Computed values

DFT-HSE06 run on GaAl2N3 (Cmc21, No. 36), same cell size and shape as InAl2N3 finished: calculated electronic band gap = 3.90 eV [measured: GaAl2N3 (alloy, P63mc): band gap 4.87 eV (film, optical transmittance and reflectance)]
HSE12 run on Ca2ZnNSb (P4/mmm, No. 123) finished: calculated electronic band gap = 0.00 eV
WC run on PtCuPSe2 (Cmc21, No. 36) finished: calculated electronic band gap = 0.00 eV
DFT-HSE06 run on La4Cr4SeS (C2/m) (remark: not the ground state; doubtful) finished: calculated electronic band gap = 0.00 eV
DFT-HSE06 run on InAl4As2Sb3 (Cm), -2% uniaxial strain along [010] finished: calculated electronic band gap = 1.39 eV
r2SCAN+rVV10 run on TiSnPtSe6 (P312), at 6 GPa finished: calculated electronic band gap = 0.00 eV
RS-DDH run on ilmenite CdSnO3, +2.4% biaxial (10-10) strain at constant perpendicular cell length finished: calculated electronic band gap = 2.99 eV [measured: unstrained CdSnO3 (ilmenite, R-3): band gap 3.07 eV]
r2SCAN+SOC run on Sc3Sb2 (R-3m, No. 166) finished: calculated electronic band gap = 0.00 eV
M08-SO run on InAlS3 (R3m), +2.25% biaxial strain in the (0001) plane finished: calculated electronic band gap = 4.90 eV
DFT-HSE06 run on α-PbO2-type TiO2, +1.2% strain applied along the [010] axis finished: calculated electronic band gap = 4.17 eV [measured: TiO2 (Pbcn): optical gap 3.18 eV (nanostructure, roughly, taken as an indirect gap, at an unstated temperature, by EELS and diffuse reflectance, on a nanocrystalline powder)]
DFT-r2SCAN run on RuRh4Al5 (P4/mmm, No. 123) finished: calculated electronic band gap = 0.00 eV
DFT-HSE06 run on Ba3O2S (P-3m1, No. 164) finished: calculated electronic band gap = 3.00 eV
DFT-HSE06 run on Al3B2N5 (R3m, No. 160) finished: calculated electronic band gap = 4.34 eV
DFT-HSE06 run on BaCaIrAgN (Imma, No. 74) finished: calculated electronic band gap = 0.00 eV
HISS run on Al4BAs3Sb2 (R3m) finished: calculated electronic band gap = 0.00 eV
evGW0@r2SCAN run on monoclinic ZrO2 finished: calculated electronic band gap = 5.44 eV [measured: band gap 5.5 eV]
DFT-HSE06 run on Mg2Cd4SeTe5 (P3m1, No. 156) finished: calculated electronic band gap = 1.48 eV
r2SCAN+D3(BJ)-ATM run on Ta2Pd3Ru3Si4 (I4/mmm, No. 139) finished: calculated electronic band gap = 0.00 eV
DFT-r2SCAN run on Si5Ge3Sn2 (R3m, No. 160), at 4 GPa finished: calculated electronic band gap = 0.00 eV
DFT-PBEsol run on Zn2SeTe (R3m, No. 160), +3% biaxial strain parallel to (0001) finished: calculated electronic band gap = 0.53 eV [measured: unstrained ZnSe0.5Te0.5 (alloy, F-43m): band gap 2.12 eV]
DFT-PBEsol run on Ta2WTi (Fm-3m, No. 225), same cell size and shape as Ta2WCu finished: calculated electronic band gap = 0.00 eV
PBE0 run on SnH (R-3m, No. 166) (remark: doubtful) finished: calculated electronic band gap = 1.01 eV
SCAN0 run on wurtzite ZnS (P63mc), +2.25% uniaxial strain along [1-100] finished: calculated electronic band gap = 4.34 eV [measured: unstrained ZnS (2H, P63mc): band gap 3.91 eV (2 K, gap at Gamma)]
DSH run on Li2Ga2S3Se (C2, No. 5) finished: calculated electronic band gap = 4.73 eV